{"formula": "α-Li₂O", "case": "uniaxial [001] strain of +1.5%", "xc": "PET-OMAD-S (machine-learned potential)", "remark": "without LO-TO splitting", "maximum zone-center phonon frequency (no LO-TO splitting) [cm-1]": 536, "measured": "unstrained Li2O (antifluorite, Fm-3m): highest zone-centre phonon = 520 cm⁻¹ (powder, Raman spectroscopy)"}
{"formula": "Mg2Nb2O7", "sg": "C2/m", "xc": "HSE", "remark": "without LO-TO splitting", "maximum zone-center phonon frequency (no LO-TO splitting) [cm-1]": 938}
{"formula": "rhombohedral Pt₂Al₃", "sg": "R3̄m", "xc": "r²SCAN", "remark": "without LO-TO splitting", "maximum zone-center phonon frequency (no LO-TO splitting) [cm-1]": 372}
{"formula": "Al5P4As", "sg": "I-4m2", "xc": "PET-OMat-S (machine-learned potential)", "remark": "without LO-TO splitting", "maximum zone-center phonon frequency (no LO-TO splitting) [cm-1]": 466}
{"formula": "cubic Cu₃InC", "sg": "Pm3̄m", "case": "at the lattice parameters of Ni₃InC", "xc": "HSE", "remark": "without LO-TO splitting", "maximum zone-center phonon frequency (no LO-TO splitting) [cm-1]": 721}
{"formula": "tetragonal La₃LuAu₄O₄", "sg": "I4mm", "xc": "HSE", "remark": "without LO-TO splitting", "maximum zone-center phonon frequency (no LO-TO splitting) [cm-1]": 566}
{"formula": "cubic MnPb", "sg": "P2₁3", "xc": "r²SCAN", "remark": "without LO-TO splitting", "maximum zone-center phonon frequency (no LO-TO splitting) [cm-1]": 143}
{"formula": "SrCaAg2Cu2Si4", "sg": "C222", "xc": "MACE-MPA-0 (machine-learned potential)", "remark": "without LO-TO splitting", "maximum zone-center phonon frequency (no LO-TO splitting) [cm-1]": 400}
{"formula": "Ge3SeTe2", "sg": "P3m1", "case": "+2.4% biaxial strain in the (0001) plane", "xc": "PET-OMat-S (machine-learned potential)", "remark": "without LO-TO splitting", "maximum zone-center phonon frequency (no LO-TO splitting) [cm-1]": 173}
{"formula": "In2O3", "sg": "C2/m", "xc": "r²SCAN", "remark": "without LO-TO splitting", "maximum zone-center phonon frequency (no LO-TO splitting) [cm-1]": 644, "measured": "In2O3 (cubic bixbyite, Ia-3): highest zone-centre phonon = 636.2 cm⁻¹ (single crystal, 10 K, Raman spectroscopy)"}
{"formula": "monoclinic La₄NiPt₃Si₄", "sg": "C2", "case": "at 0.5 GPa", "xc": "MACE-MPA-0 (machine-learned potential)", "remark": "without LO-TO splitting", "maximum zone-center phonon frequency (no LO-TO splitting) [cm-1]": 296}
{"formula": "Rb2AgF3", "sg": "Immm", "xc": "r²SCAN", "remark": "without LO-TO splitting", "maximum zone-center phonon frequency (no LO-TO splitting) [cm-1]": 244}
{"formula": "orthorhombic Rb₄I₃BrF₄", "sg": "Amm2", "case": "uniaxial [001] strain of +1%", "xc": "GGA-PBEsol", "remark": "without LO-TO splitting", "maximum zone-center phonon frequency (no LO-TO splitting) [cm-1]": 267}
{"formula": "tetragonal CoNi₂Ga₃", "sg": "P4/mmm", "case": "at 4 GPa", "xc": "GGA-PBEsol", "remark": "without LO-TO splitting", "maximum zone-center phonon frequency (no LO-TO splitting) [cm-1]": 248}
{"formula": "orthorhombic CsNO₃", "sg": "Pmmn", "case": "(100) plane strained biaxially by +2%, remaining dimensions unchanged", "xc": "GGA-PBEsol", "remark": "without LO-TO splitting", "maximum zone-center phonon frequency (no LO-TO splitting) [cm-1]": 1387}
{"formula": "cubic ScPdAs", "sg": "F4̄3m", "xc": "SevenNet-l3i5+D3(BJ) (machine-learned potential)", "remark": "without LO-TO splitting", "maximum zone-center phonon frequency (no LO-TO splitting) [cm-1]": 235}